{"compound": "Si2CGe", "space_group": "R3m", "method": "PET-OMat-S (machine-learned potential)", "formation energy [eV per atom]": 0.36}
{"compound": "vysotskite (PdS)", "space_group": "P42/m", "system": "pressurized to 6 GPa", "method": "r²SCAN", "lattice constant a [Å]": 6.375, "lattice constant c [Å]": 6.552, "density [g/cm³]": 6.908, "mean distance to the nearest neighbour [Å]": 2.308, "shortest distance from S to its first shell of neighbours [Å]": 2.305, "longest distance from S to its first shell of neighbours [Å]": 2.333, "observed": "PdS (tetragonal, P42/m) at ambient pressure: a = 6.429, c = 6.611 Å (single crystal, X-ray diffraction), density 6.7 g/cm³ (298 K)"}
{"compound": "BaSrIn2O5", "space_group": "Cc", "system": "uniaxial [100] strain of +1.5%, laterally clamped", "method": "PBEsol+D3", "mean electron effective mass [electron masses]": 0.24}
{"compound": "SiGe7", "space_group": "P-43m", "method": "LDA", "remark": "without LO-TO splitting", "highest zone-center phonon frequency [cm⁻¹]": 388}
{"compound": "CaCu5-type LaNi5", "method": "PBEsol", "lattice constant a [Å]": 4.916, "lattice constant c [Å]": 3.921, "density [g/cm³]": 8.748, "mean distance to the nearest neighbour [Å]": 2.490, "shortest distance from Ni to its first shell of neighbours [Å]": 2.420, "longest distance from Ni to its first shell of neighbours [Å]": 2.458, "observed": "a = 5.015, c = 3.97 Å, density 8.3 g/cm³ (CaCu5 type, X-ray density from lattice constants)"}
{"compound": "Re3S4Se2", "system": "nanosheet", "method": "PBEsol", "mean distance to the nearest neighbour [Å]": 2.395, "height between the outermost atoms [Å]": 3.479, "lattice constant a [Å]": 3.096, "lattice constant b [Å]": 16.87, "mean distance from the Re site to its 6 nearest neighbours [Å]": 2.435}
{"compound": "CrFeP", "space_group": "Pnma", "method": "PBE", "volume [Å³ per atom]": 11.3, "observed": "volume 11.55 Å³/atom (diffraction)"}
{"compound": "Cd3ZnS3Se", "space_group": "Pm", "system": "uniaxial [010] strain of +1.5%", "method": "LDA", "hole mass (harmonic mean over directions) [m_e]": 0.343, "energy relative to the unstrained cell [meV/atom]": 0.815, "uniaxial stress, positive in tension [GPa]": 0.767}